Task: estimate the r²SCAN result for cubic dimagnesium plumbide (Fm-3m, cubic) (6 GPa) (remark: doubtful: the gap is so narrow that the bands may be inverted).
Answer: hole eff. mass (directional harmonic avg.) 0.136 mₑ
Experimentally, Mg2Pb (Fm-3m) at ambient pressure has a hole mass of 0.35 m_e.

Q: What does PET-OMat-S (machine-learned potential) give for tetragonal CoFeN2 (P-4m2, tetragonal) ((001) in-plane biaxial strain of +2.4%)?
A: The lowest zone-center optical phonon frequency (negative if imaginary) is 128.7 cm-1.

Q: What does PBE give for tetragonal FeCu3Co4Mn4Ni4 (I4mm, tetragonal) (5 GPa)?
A: The volume strain εV is -2.682 %.

Task: estimate the PBEsol result for monoclinic ZrWSi4 (C2/m, monoclinic) (lattice parameters set to NbWSi4 values).
Answer: computed Eg 0.00 eV

Task: estimate the MACE-MPA-0+D3(BJ) (machine-learned potential) result for Al4Te2SeS (P3m1).
Answer: enthalpy of formation -0.49 eV/atom

Task: estimate the LDA result for wurtzite AlAs (P63mc) (+1.5% uniaxial strain along [1-100]).
Answer: lattice parameter along the a axis 4.022 Å, c-axis length 6.531 Å, density ρ 3.737 g cm⁻³, average nearest-neighbor distance 2.446 Å, minimum first-shell coordination distance d_min of Al 2.446 Å and distance from Al to its farthest first-shell neighbor 2.456 Å
When unstrained AlAs (cubic, F-43m) is measured, the density is 3.76 g/cm³ (300 K).

Q: What does MACE-MPA-0 (machine-learned potential) give for a 2D sheet of ordered Bi2Se1.5S1.5?
A: The enthalpy of formation is -0.26 eV/atom.

Task: estimate the optB88-vdW result for rhombohedral antimonous chloride (R-3, rhombohedral) (1 GPa).
Answer: hole eff. mass (directional harmonic avg.) 2.115 mₑ

Task: estimate the r²SCAN result for La2LuAlO6 (C2/m).
Answer: lattice parameter along the a axis 9.717 Å, b 5.616 Å, c-axis length 5.673 Å, density ρ 7.493 g cm⁻³, average nearest-neighbor distance 2.038 Å and conventional unit-cell parameter β 124.5 deg

Q: What does LDA give for hexagonal MoSSe (P-6m2, hexagonal) ((0001) in-plane biaxial strain of +2.4%) (remark: doubtful: the gap is so narrow that the bands may be inverted)?
A: The hole eff. mass (directional harmonic avg.) is 0.668 mₑ.

Task: estimate the PBEsol result for orthorhombic Fe4S3F5 (Cmcm, orthorhombic) (remark: not the ground state).
Answer: density ρ 4.059 g cm⁻³, average nearest-neighbor distance 2.058 Å, lattice parameter along the a axis 7.143 Å, b 7.543 Å, c-axis length 12.59 Å and average S-site bond length (3 nearest neighbors) 2.247 Å

Q: What does PET-MAD-S 1.6 (machine-learned potential) give for trigonal Hf2NbC2N (P3m1, trigonal)?
A: The enthalpy of formation is -1.24 eV/atom.

Q: What does r²SCAN give for tetragonal Mg2SO (P4/mmm, tetragonal)?
A: The density ρ is 2.918 g cm⁻³, the average nearest-neighbor distance is 2.376 Å, the lattice parameter along the a axis is 3.403 Å, the c-axis length is 4.752 Å and the average Mg-site bond length (6 nearest neighbors) is 2.396 Å.

Q: What does GFN1-xTB (tight binding) give for monoclinic In7BP6As2 (Pm, monoclinic)?
A: The V/N is 24.8 A^3/atom.

Q: What does PBE give for rhombohedral FeAg (R-3m, rhombohedral) (+1.6% biaxial strain in (10-10), no Poisson relaxation)?
A: The DOS within ~0.2 eV of EF is 0.930 states/eV per atom, the Fermi velocity averaged over the Fermi surface is 3.769 10⁵ m/s, the spin polarization P close to the Fermi level is -68.45 %, the largest atomic spin magnetic moment is 2.863 μ_B, the energy difference ΔE with respect to the unstrained lattice is 6.066 meV atom⁻¹ and the mean in-plane stress σ∥ (positive = tensile) is 3.976 GPa.

Task: estimate the PBE result for TiPt3Si3Ge (Pm) (-1% uniaxial strain along [010]).
Answer: lattice parameter along the a axis 5.611 Å, b 3.593 Å, c-axis length 6.312 Å, density ρ 10.31 g cm⁻³, average nearest-neighbor distance 2.466 Å and minimum first-shell coordination distance d_min of Pt 2.421 Å

Q: What does PBEsol give for tetragonal Cu6TaVSe8 (P-4m2, tetragonal) ((001) in-plane biaxial strain of -1%)?
A: The strain perpendicular to the (001) plane is 0.469 %.

Task: estimate the PBEsol result for cubic GeNi2O4 (Fd-3m, cubic).
Answer: magnetic moment 0.57 μB per atom

Task: estimate the GFN1-xTB (tight binding) result for 3C-carborundum ((110) in-plane biaxial strain of +2.25%).
Answer: V/N 11.7 A^3/atom
When unstrained SiC (F-43m) is measured, the volume is 10.35 Å³/atom (diffraction).

Task: estimate the PBE result for rhombohedral ordered CdSe0.5Te0.5 (R3m, rhombohedral).
Answer: enthalpy of formation -0.49 eV/atom

Task: estimate the HSE06@PBE result for Mg3CdN2I2 (Cmm2) (+1.6% uniaxial strain along [010]) (remark: doubtful: the step to a band edge, which was taken from another method's bands, may not hold here).
Answer: computed smallest direct gap 1.686 eV

Q: What does SCAN give for SiSH2 (P4/mmm)?
A: The DOS within ~0.2 eV of EF is 0.176 states/eV per atom and the Fermi velocity averaged over the Fermi surface is 4.227 10⁵ m/s.

Task: estimate the r²SCAN result for tetragonal BaCaTi2O6 (P4/mmm, tetragonal) ((001) in-plane biaxial strain of -1.5%).
Answer: computed smallest direct gap 2.586 eV

Q: What does PBEsol give for tetragonal RbMgBi (P4/nmm, tetragonal)?
A: The Debye characteristic temperature from elastic data is 160.0 K.